Simulation summary

According to PET-OMAD-S (machine-learned potential), Ge$_{9}$Si$_{5}$ (space group R3m) has a minimum optical phonon frequency ω$_{min}$ at the Γ point (imaginary modes negative) of 38.55 cm-1, an average κ$_{L}$ at 300 K of 33.55 W m-1 K-1, a κ$_{L}$ (⊥ c, 300 K) of 38.24 W m-1 K-1, a κ$_{L}$,c(300 K) of 24.16 W m-1 K-1 and a direction-averaged lattice contribution to the thermal conductivity at 300 K with every element isotopically pure of 38.21 W m-1 K-1.
At the PET-OMAD-S (machine-learned potential) level, MgPbSe2 (space group P-3m1) shows a minimum optical phonon frequency ω$_{min}$ at the Γ point (imaginary modes negative) of 62.84 cm-1.
According to GW (G₀W₀@HSE06), Al$_{3}$GaSnAs$_{2}$Se (space group Cm) has a computed VBM–CBM gap of 1.68 eV.
According to r²SCAN+D3(BJ), CaZn2WO6 (space group R3) has a minimum optical phonon frequency ω$_{min}$ at the Γ point (imaginary modes negative) of 76.16 cm-1, an average ε$_{∞}$ of 4.506, a static refractive index n(0) averaged over directions of 2.123 and a birefringence n$_{∥}$ − n$_{⊥}$ relative to the optic axis of -0.050.
According to DFT-PBEsol, Sn2GeSi5 (space group R3m) has a minimum optical phonon frequency ω$_{min}$ at the Γ point (imaginary modes negative) of 42.61 cm-1.
At the r²SCAN-L level, Sc$_{3}$AgAl$_{2}$ (space group P4/mmm) (remark: doubtful) shows a DOS near E$_{F}$ (about ±0.2 eV) of 0.629 states/eV per atom.
When RuO2 (P42/mnm) is measured, the volume is 10.46 Å³/atom (diffraction). At the DFT-r2SCAN level, ruthenium oxide (RuO$_{2}$) (space group Pa-3) shows a volume of 9.5 Å3/atom.
In the lab, unstrained GaN (P63mc) shows a band gap of 3.5 eV (bulk). At the DD-PBE0 level, gallium mononitride (GaN) (space group R3m) ((0001) plane strained biaxially by +0.8%) shows a computed VBM–CBM gap of 3.08 eV.
According to PET-MAD-S 1.6+D3(BJ) (machine-learned potential), In2GaP2As (space group I-4m2) (-1.5% biaxial strain in the (001) plane) has an average κ$_{L}$ at 300 K of 21.76 W m-1 K-1, a κ$_{L}$ (⊥ c, 300 K) of 24.90 W m-1 K-1 and a direction-averaged lattice contribution to the thermal conductivity at 300 K with every element isotopically pure of 21.97 W m-1 K-1.
At the DFT-r2SCAN level, AuRhSe$_{2}$ (space group R-3m) shows a directional harmonic mean hole mass ⟨1/m$_{h}$*⟩⁻¹ of 0.776 m_0.
According to r²SCAN+rVV10, BaPt$_{2}$In (space group R-3m) has a formation energy from the elements of -0.75 eV atom⁻¹.
According to DFT-HSE06, CsGeSbBr$_{6}$ (space group P312) (fixed CsSnSbBr$_{6}$ cell) has a computed VBM–CBM gap of 3.24 eV.